Calculated properties

Crystal, Symmetry, Functional, Remark, Result, measured
B33 PtHf, -, PBE, -, formation enthalpy -1.13 eV per atom, formation enthalpy -226 kJ/mol (experimental value quoted from Gachon et al.)
Rh3Ce, Pm-3m, HSE06+D3, -, formation enthalpy -0.79 eV per atom, -
Ni5Pr, P6/mmm, revTPSS, 4f moments left out, Ni spin moment 0.40 μB, -
B1 calcium selenide, -, OFR2, -, transverse optical phonon frequency at the Γ point 186 cm^-1, zone-centre TO phonon 168 cm⁻¹
Cu2O(SO4), C2/m, PBEsol, -, length of lattice vector a 9.331 angstrom; unit-cell edge length b 6.295 angstrom; c 7.731 angstrom; interaxial angle β 122.95 deg, "a = 9.37, b = 6.319, c = 7.639 Å (on the paper's own axes)"
alpha-bismuth triborate, -, "PBE+D3, Reuss's bound, as under hydrostatic pressure", -, bulk elastic modulus 21 GPa, bulk modulus 38 GPa (high-pressure powder XRD)
indium antimonide-I, -, HSEsol, -, length of lattice vector a 6.475 angstrom, a = 6.479 Å (zincblende)
Nd10OSe14, I41/acd, LDA, -, atomic volume 24.0 A^3/atom, "volume 25.10 Å³/atom (293 K, diffraction)"
scheelite hafnium germanate, -, PBE+D3, -, atomic volume 10.5 A^3/atom, volume 10.34 Å³/atom (diffraction)
YbB6 (ytterbium hexaboride), Pm-3m, HSE06, -, calculated Eg 0.00 eV, "band gap 0.3 eV (approximate, B 2p to Yb 5d)"
C54 TiSi2, Fddd, "BEEF-vdW, with its ensemble's spread", -, formation enthalpy -0.53 eV per atom, formation enthalpy -171 kJ/mol (solute-solvent drop calorimetry)
Heusler GaVCo2, -, rev-vdW-DF2, -, net magnetization 0.50 μB per atom, "saturation moment per atom 0.4825 μB (L2_1 cubic full Heusler, 0 K, vibrating sample magnetometry)"
β-K3AlF6, I4/m, r2SCAN, -, formation enthalpy -3.43 eV per atom, K3AlF6 (I41/a): formation enthalpy -3358.1 kJ/mol
zirconium nickel tin half-Heusler, -, PBEsol, -, atomic volume 18.6 A^3/atom, volume 18.91 Å³/atom (diffraction)
Nb3CuO8, P2_1/c, rVV10, -, atomic volume 12.0 A^3/atom, volume 11.67 Å³/atom (diffraction)
TiBi12O20, I23, r2SCANh, -, isotropic modulus of rigidity 31.6 GPa; polycrystalline Young's modulus E 81.3 GPa; Poisson's ratio (polycrystalline average) 0.284; second-order elastic constant C11 130 GPa; second-order elastic constant C12 28.9 GPa; second-order elastic constant C13 28.9 GPa, "C11 125 GPa (295 K), C12 28 GPa (295 K)"